{"formula": "CrSbF6", "sg": "R-3", "case": "+3% shear strain between [1-100] and [0001]", "xc": "PET-OMat-S (machine-learned potential)", "strain-induced change in total energy [meV atom⁻¹]": 1.036, "shear stress τ [GPa]": 0.814}
{"formula": "Ga3In3PAs5", "sg": "Pmm2, #25", "xc": "HISS+SOC", "calculated lowest direct band-gap energy E_dir [eV]": 1.135, "hole eff. mass (directional harmonic avg.) [m0]": 0.137}
{"formula": "RuCaO4", "sg": "I4_1/a, #88", "xc": "mTASK", "electron effective mass [m0]": 2.90}
{"formula": "GaY3N", "sg": "Pm-3m, #221", "case": "uniaxial strain ∥ [001]: -0.8%", "xc": "PBEsol", "phonon-limited basal-plane resistivity at 300 K [μΩ·cm]": 25.13, "phonon-induced electrical resistivity in the c direction at 300 K [μΩ·cm]": 25.07, "electron-phonon mass enhancement parameter λ": 0.229, "electron mean free path (EMFP) at 300 K [nm]": 9.313}
{"formula": "CaSrF2", "sg": "R-3m, #166", "xc": "HSE06", "mean density of states in a window of roughly ±0.2 eV centred on EF [states/eV per atom]": 0.142, "G_VRH [GPa]": 21.58, "E_Hill [GPa]": 55.54, "stiffness matrix element C11 [GPa]": 72.57, "stiffness matrix element C12 [GPa]": 29.96, "stiffness matrix element C13 [GPa]": 27.40}
{"formula": "AlB4N5", "sg": "R3m, #160", "xc": "PET-MAD-S 1.6 (machine-learned potential)", "mean atomic volume [Å^3/atom]": 6.8}
{"formula": "W3ZrO8", "sg": "P1, #1", "xc": "HSE06", "remark": "doubtful", "calculated band gap [eV]": 0.32}
{"formula": "V3Ti2C4", "sg": "C2/m, #12", "xc": "PET-OMAD-S (machine-learned potential)", "mean atomic volume [Å^3/atom]": 10.1}
{"formula": "BiBa4AsO8", "sg": "Cmmm, #65", "case": "uniaxial strain ∥ [100]: -0.75%", "xc": "HSE06", "mean atomic volume [Å^3/atom]": 16.6}
{"formula": "GaSbTe3", "sg": "P2_1/m, #11", "xc": "MACE-MPA-0 (machine-learned potential)", "mean atomic volume [Å^3/atom]": 32.8}
{"formula": "AlB4P5", "sg": "R3m, #160", "xc": "HSE06", "mean atomic volume [Å^3/atom]": 13.1}
{"formula": "CuPd7", "sg": "Fm-3m, #225", "xc": "PBEsol", "remark": "without LO-TO splitting", "highest phonon wavenumber at q = 0 (without LO–TO splitting) [cm^-1]": 250}
{"formula": "Lu3Cu2AgO6", "sg": "C2/m", "xc": "AM05", "remark": "doubtful: it includes the strain energy of another functional's geometry", "enthalpy of mixing ΔH_mix from the R-3m end members LuCuO2 and LuAgO2 [meV atom⁻¹]": 12.35}
{"formula": "TiAg3LiSe4", "sg": "P-43m, #215", "xc": "r2SCAN+D3(BJ)-ATM", "average high-frequency dielectric constant": 6.119, "orientationally averaged refractive index in the long-wavelength limit": 2.474, "double refraction (ne − no)": 0.000}
{"formula": "Ca4TeSe3", "sg": "R-3m, #166", "xc": "PET-MAD-S 1.6+D3(BJ) (machine-learned potential)", "remark": "without LO-TO splitting", "highest phonon wavenumber at q = 0 (without LO–TO splitting) [cm^-1]": 269}
{"formula": "HfIn2MgO6", "sg": "R3, #146", "xc": "AK13", "electron effective mass [m0]": 0.43}
{"formula": "FeAsS4", "sg": "C2/m, #12", "xc": "r2SCAN+rVV10", "remark": "not the ground state; without LO-TO splitting", "highest phonon wavenumber at q = 0 (without LO–TO splitting) [cm^-1]": 377}
{"formula": "Mo2VNb", "sg": "Imm2, #44", "xc": "PET-OMAD-S (machine-learned potential)", "bulk modulus [GPa]": 207}
{"formula": "ZnSr2Ba", "sg": "P4/mmm, #123", "xc": "r2SCAN", "mean density of states in a window of roughly ±0.2 eV centred on EF [states/eV per atom]": 1.105, "average Fermi velocity [10⁵ m/s]": 3.120, "unscreened plasma energy averaged over polarisation directions [eV]": 2.957, "in-plane Drude plasma frequency [eV]": 2.874, "intraband plasma energy for polarisation parallel to the c axis [eV]": 3.116, "product of resistivity and electron mean free path, averaged over directions [10⁻¹⁶ Ω m²]": 22.79}
{"formula": "AlInGa4P4Sb2", "sg": "P1", "xc": "vdW-DF-C09", "mean atomic volume [Å^3/atom]": 24.1}
{"formula": "wurtzite zinc oxide", "case": "under biaxial strain of -3% in the (10-10) plane", "xc": "LDA", "strain-induced change in total energy [meV atom⁻¹]": 11.88, "⟨σ∥⟩ (tension positive) [GPa]": -5.372}
{"formula": "rock salt potassium fluoride", "case": "under biaxial strain of +1.6% in the (111) plane", "xc": "PBEsol+D3(BJ)", "mean atomic volume [Å^3/atom]": 18.1, "lab value": "unstrained KF (Fm-3m): volume 19.11 Å³/atom (diffraction)"}
{"formula": "GaRh2Mn", "sg": "Fm-3m, #225", "case": "uniaxial strain ∥ [001]: +1.5%", "xc": "BEEF-vdW", "mean atomic volume [Å^3/atom]": 14.1}
{"formula": "ZrTaC", "sg": "P3m1, #156", "xc": "r2SCAN", "mean atomic volume [Å^3/atom]": 15.3}